Simulation summary

Q: What does DFT-r2SCAN give for Ba2CuCoN2 (space group P2/c)?
A: The volume is 20.7 Å³/atom.

Task: estimate the DFT-r2SCAN result for FeHf₂P (space group P2₁/m).
Answer: volume 16.2 Å³/atom

Q: What does DFT-r2SCAN give for YNbCo (space group R-3m)?
A: The volume is 22.1 Å³/atom.

Q: What does DFT-r2SCAN give for Pd₈Co₅S₁₄ (space group C222)?
A: The volume is 18.6 Å³/atom.

Q: What does DFT-HSE06 give for NaVWI6 (space group P42/m)?
A: The volume is 36.7 Å³/atom.

Task: estimate the r2SCAN+rVV10 result for GaCoYTe₅ (space group P1).
Answer: volume 29.6 Å³/atom

Q: What does DFT-r2SCAN give for SrRu₂SiBi₂ (space group R3̄m)?
A: The volume is 23.0 Å³/atom.

Q: What does r2SCAN+rVV10 give for Mn₇As₃ (space group P4)?
A: The volume is 15.2 Å³/atom.

In experiments on InTe (Fm-3m), the volume is 29.22 Å³/atom (diffraction).
Q: What does r2SCAN+rVV10 give for rock-salt indium monotelluride (no spin)?
A: The volume is 29.6 Å³/atom.

Q: What does DFT-r2SCAN give for PdB (space group P2₁/m)?
A: The volume is 11.1 Å³/atom.

In the lab, FeTiSi (Ima2) shows a volume of 13.23 Å³/atom (diffraction).
Task: estimate the DFT-r2SCAN result for FeTiSi (space group Pnma).
Answer: volume 13.4 Å³/atom

Q: What does r2SCAN+U give for AgCeCl₆ (space group P2₁/c)?
A: The volume is 28.4 Å³/atom.

Task: estimate the DFT-r2SCAN result for Al₃Ni₉Mn₄B₂ (space group R3̄m).
Answer: volume 11.4 Å³/atom

Q: What does r2SCAN+U give for CrAuF₃ (space group Cm)?
A: The volume is 14.7 Å³/atom.

Q: What does DFT-r2SCAN give for ZrAgNSe (space group Pmn2₁)?
A: The volume is 18.8 Å³/atom.

Task: estimate the DFT-r2SCAN result for MoScO₂ (space group P1̄).
Answer: volume 12.4 Å³/atom

Task: estimate the DFT-r2SCAN result for Ni₃Ba₃As₄ (space group C2/m).
Answer: volume 24.7 Å³/atom

Task: estimate the r2SCAN+rVV10 result for CoCu₂Se₃ (space group Cc).
Answer: volume 19.9 Å³/atom

Task: estimate the r2SCAN+rVV10 result for SnGaSbSe₅ (space group P2₁/m).
Answer: volume 28.4 Å³/atom

Q: What does DFT-r2SCAN give for Cu₂SrBa₃Se₄ (space group P2₁/m)?
A: The volume is 30.7 Å³/atom.

Task: estimate the DFT-r2SCAN result for Y2Zr2O7 (space group Cm).
Answer: volume 13.0 Å³/atom

Q: What does DFT-r2SCAN give for Zn₃CuMg (space group P3)?
A: The volume is 14.7 Å³/atom.

In experiments on NaAlH4 (I41/a), the volume is 11.92 Å³/atom (diffraction).
Q: What does DFT-r2SCAN give for NaAlH4 (space group I41/a)?
A: The volume is 11.3 Å³/atom.

Task: estimate the r2SCAN+U result for iron oxyfluoride (space group Pnma).
Answer: volume 12.0 Å³/atom

Task: estimate the DFT-r2SCAN result for MgNiFeRuO6 (space group R3).
Answer: volume 10.2 Å³/atom

Q: What does DFT-r2SCAN give for double perovskite NbScCa₂O₆?
A: The volume is 12.2 Å³/atom.

Q: What does DFT-r2SCAN give for Pt₄Si (space group C2/m)?
A: The volume is 15.6 Å³/atom.

Task: estimate the DFT-r2SCAN result for β-KrF2 (space group P42/mnm).
Answer: volume 20.3 Å³/atom

Task: estimate the DFT-r2SCAN result for Zn₄CO (space group P3̄m1).
Answer: volume 12.5 Å³/atom

Task: estimate the r2SCAN+U result for NbNi₂O₅ (space group Pbcn).
Answer: volume 10.6 Å³/atom

Q: What does DFT-r2SCAN give for OsCa₂H₆ (space group Fm3̄m)?
A: The volume is 10.4 Å³/atom.

Q: What does DFT-r2SCAN give for Ag3B2 (space group P-3)?
A: The volume is 13.3 Å³/atom.